First-principles data

## trigonal Al₃PAs₂ [P3m1], on the lattice of Al3PSb2
GW (G₀W₀@r2SCAN) results
calculated band-gap energy: 1.95 eV

## trigonal CrHfAs₂ [P3̄m1]
PET-OMat-S (machine-learned potential) results
compression modulus: 103 GPa

## 2H-tantalum disulfide, -1.5% uniaxial strain along [1-100]
rev-vdW-DF2 results
remark: without LO-TO splitting
highest-frequency Γ mode without LO–TO splitting: 396 cm-1
observed: unstrained TaS2 (2H, P63/mmc): highest zone-centre phonon 404 cm⁻¹ (single crystal, 300 K, Raman spectroscopy)

## tetragonal Cs₂HgGeSe₄ [I4̄2m], -3.6% uniaxial strain along [110]
PBEsol results
lowest zone-centre optic mode frequency (negative when imaginary): 34.43 cm-1
average ε∞: 5.998
n∞ (orientational average): 2.449